DFT results

1. C4H10Br2CuN10 (P-1), at 2 GPa: HSE06+D3(BJ) calculated band gap 3.0 eV
2. hexagonal La2O3, +1% biaxial strain in the (11-20) plane: DFT (PBEsol) calculated band gap 3.7 eV [experiment: unstrained La2O3 (P-3m1): band gap = 5.4 eV (single crystal, optical absorption edge)]
3. La3Ni2N6 (I4/mmm), on the lattice of La3Ni2O6: PBEsol+DMFT calculated band gap 0.0 eV
4. Pt10CdIn (Cmmm): DFT (PBEsol) calculated band gap 0.0 eV
5. HfPt2Se3Te3 (P31m): HSE06+D3(BJ) calculated band gap 0.9 eV
6. Sc2CrCo3 (R-3m): WC calculated band gap 0.0 eV
7. AgCd2InS4 (Cm): DFT (r2SCAN) calculated band gap 0.6 eV
8. Y3PtAg2 (P4/mmm): hybrid DFT (HSE06) calculated band gap 0.0 eV